{"formula": "orthorhombic SrAl2NF5", "sg": "Immm, #71", "xc": "r2SCAN", "calculated minimum direct band gap [eV]": 2.67}
{"formula": "tetragonal Th3Si2", "sg": "P4/mbm, #127", "xc": "r2SCAN", "crystallographic density D_x [g/cm³]": 9.71, "energy relative to the most stable decomposition products [meV atom⁻¹]": -53, "cohesive energy of the solid [eV atom⁻¹]": 6.11, "N(E_F) [per eV per atom]": 0.81, "lab value": "density 9.79 g/cm³ (X-ray)"}
{"formula": "tetragonal NaLi2Mg3N3", "sg": "I-4m2, #119", "xc": "HSE06", "calculated energy band gap [eV]": 2.92}
{"formula": "HgCdSiTe4", "sg": "I-4", "xc": "r2SCAN", "mean atomic volume [Å3/atom]": 33.1}
{"formula": "tetragonal LaRh2H4", "sg": "I41/a, #88", "xc": "r2SCAN", "crystallographic density D_x [g/cm³]": 7.87, "cohesive energy of the solid [eV atom⁻¹]": 3.87, "N(E_F) [per eV per atom]": 0.489}
{"formula": "Cr2MnB4", "sg": "Immm", "xc": "PBEsol", "crystallographic density D_x [g/cm³]": 6.18, "N(E_F) [per eV per atom]": 0.66}
{"formula": "monoclinic OsN2F3", "sg": "C2/c, #15", "xc": "a study of an altermagnet's splitting in HSE06 (with r2SCAN's k-mesh correction)", "average altermagnetic splitting ⟨ΔE⟩ from HSE06 [eV]": 0.296}
{"formula": "monoclinic P4S3Br2", "sg": "Cm, #8", "xc": "r2SCAN+D4", "total magnetic moment per atom [μ_B/atom]": 0.00}
{"formula": "tetragonal RhPtCu2Zn4", "sg": "I4/mmm, #139", "xc": "r2SCAN", "shear modulus of elasticity [GPa]": 49}
{"formula": "3R-MoTe2", "sg": "R3m", "xc": "r2SCAN+rVV10", "mean atomic volume [Å3/atom]": 25.8, "lab value": "MoTe2 (P63/mmc): volume 24.96 Å³/atom (diffraction)"}
{"formula": "LiErF4", "sg": "I41/a", "xc": "HSE06", "remark": "4f levels left out", "calculated minimum direct band gap [eV]": 10.42}
{"formula": "rhombohedral Li4Mn3CrO8", "sg": "R-3m, #166", "xc": "r2SCAN+rVV10", "total magnetic moment per atom [μ_B/atom]": 0.56}
{"formula": "tetragonal scandium orthoarsenate", "sg": "I41/a, #88", "xc": "r2SCAN", "formation enthalpy [eV atom⁻¹]": -2.45}
{"formula": "monoclinic Cs3LuCl6", "sg": "P21/c, #14", "xc": "HSE06", "formation enthalpy [eV atom⁻¹]": -2.31}
{"formula": "perovskite BaZrS3", "sg": "Pnma", "xc": "r2SCAN+rVV10", "crystallographic density D_x [g/cm³]": 4.34, "energy relative to the most stable decomposition products [meV atom⁻¹]": -32, "cohesive energy of the solid [eV atom⁻¹]": 5.65}
{"formula": "trigonal MnCo4Ni", "sg": "P-3m1, #164", "xc": "r2SCAN", "largest atomic magnetic moment [μB]": 3.43, "J_s [T]": 2.02, "abs((N_↑ − N_↓)/(N_↑ + N_↓)) at E_F [%]": 69, "energy of the lowest non-ferromagnetic order relative to the ferromagnetic state [meV per magnetic atom]": 106.1}
{"formula": "orthorhombic LiSi2B", "sg": "C2221, #20", "xc": "PBE", "formation enthalpy [eV atom⁻¹]": -0.08}
{"formula": "monoclinic CrVCl4", "sg": "C2/c, #15", "case": "element: Cr", "xc": "r2SCAN+U+V (U and V by linear response)", "maximum atomic moment m_max within r²SCAN+U+V [μB]": 3.49}
{"formula": "cubic Rb2NiVCl6", "sg": "Fm-3m, #225", "case": "transition: Curie", "xc": "r2SCAN+U fit to orders, mean field", "T_C^MFA (total-energy mapping) [K]": 140}
{"formula": "tetragonal ThMn2Ge2", "sg": "I4/mmm, #139", "xc": "r2SCAN", "mean atomic volume [Å3/atom]": 18.9}
{"formula": "Au2As2O7", "sg": "Imm2", "xc": "r2SCAN", "mean atomic volume [Å3/atom]": 16.5}
{"formula": "orthorhombic MgIrBe", "sg": "Pnma, #62", "xc": "PBE", "total magnetic moment per atom [μ_B/atom]": 0.00}
{"formula": "tetragonal TiOsSb", "sg": "P4/nmm, #129", "xc": "r2SCAN+rVV10", "mean atomic volume [Å3/atom]": 18.1}
{"formula": "K2PdP2", "sg": "Cmcm", "xc": "r2SCAN+rVV10", "crystallographic density D_x [g/cm³]": 3.18, "energy relative to the most stable decomposition products [meV atom⁻¹]": -64, "cohesive energy of the solid [eV atom⁻¹]": 3.30, "lab value": "density 3.142 g/cm³ (K2PdAs2 type, X-ray)"}